DFT results

crystal & space group & system & theory & calculated band-gap energy [eV] & measured \\
\hline
β-GaSe & P63/mmc & - & HSE06@PBE & 1.60 & band gap 2.09 eV (hexagonal) \\
indium gallium nitride (InGa2N3) & #186 & - & GLLB-SC & 1.39 & - \\
ZrMoO5 & I4mm & - & PW91 & 0.88 & - \\
Pt-Ag-Cu compound PtAgCu4 & #6 & +1% biaxial strain in the (001) plane, other dimensions held & PBE & 0.00 & - \\
indium gallium aluminum phosphide (In2GaAlP4) & #8 & - & HSEsol & 1.99 & Al0.25Ga0.25In0.5P (alloy, F-43m): band gap 2.25 eV (disordered alloy, at direct-indirect crossover composition) \\
yttrium bismuth gallium oxide (YBiGa2O6) & #146 & - & HSE06@PBE & 3.93 & - \\
lanthanum iron silicide (LaFeSi) & #129 & -4.5% uniaxial strain along [001] & PBEsol & 0.00 & - \\
sodium germanate (Na2GeO3) & #36 & +1.5% biaxial strain in the (001) plane & PBEsol & 3.00 & - \\
zinc cadmium sulfide (ZnCd3S4) & #8 & +3% uniaxial strain along [001] & GLLB-SC & 2.50 & - \\
orthorhombic nickel germanide & #62 & +1.5% shear strain between [100] and [010] & PBE & 0.00 & - \\
lanthanum aluminate (LaAlO3) & #63 & - & HSE06@PBE & 6.12 & LaAlO3 (R-3c): band gap 5.6 eV (single crystal, optical measurement) \\
platinum (Pt) & #225 & -1.5% biaxial strain in the (001) plane, other dimensions held & PBE & 0.00 & unstrained Pt (Fm-3m): band gap 0 eV (a metal, no gap) \\
tantalum titanium silicide (TaTi3Si8) & #25 & - & RPBE & 0.00 & - \\
niobium nitride (NbN) & #109 & - & r2SCAN & 0.49 & NbN (δ, cubic, Fm-3m): band gap 0 eV (a metal, no gap) \\
cubic lithium bismuthide & - & - & HSE06@PBE & 0.81 & band gap 0.7 eV (thermal gap) \\
lead strontium titanium oxide (PbSrTi2O6) & #225 & - & TASK & 2.77 & Pb0.5Sr0.5TiO3 (alloy): optical gap 3.55 eV (film) \\
Zn3SiO5 & P4/nmm & +1% biaxial strain in the (001) plane, other dimensions held & LDA & 1.72 & - \\
Pd-Au-Sn compound PdAuSn8 & #21 & -1% biaxial strain in the (001) plane & AM05 & 0.00 & - \\
LaN3O6 & #160 & - & B3LYP & 4.42 & - \\
Ge3Si13 & Pm & +0.75% biaxial strain in the (001) plane & GFN1-xTB (tight binding) & 0.35 & - \\
lanthanum ruthenium vanadium oxide (La2RuVO6) & #123 & - & WC & 0.00 & - \\
hafnium nitride (Hf3N2) & #160 & +1.6% biaxial strain in the (10-10) plane, other dimensions held & PBE & 0.00 & - \\
Ge4SSe3 & Pm & +0.5% uniaxial strain along [001] & HSE06@PBE & 1.17 & GeS0.25Se0.75 (alloy, Pnma): band gap 1.27 eV (nanostructure, diffuse reflectance) \\
tungsten dinitride (WN2) & #194 & - & PBEsol & 1.27 & - \\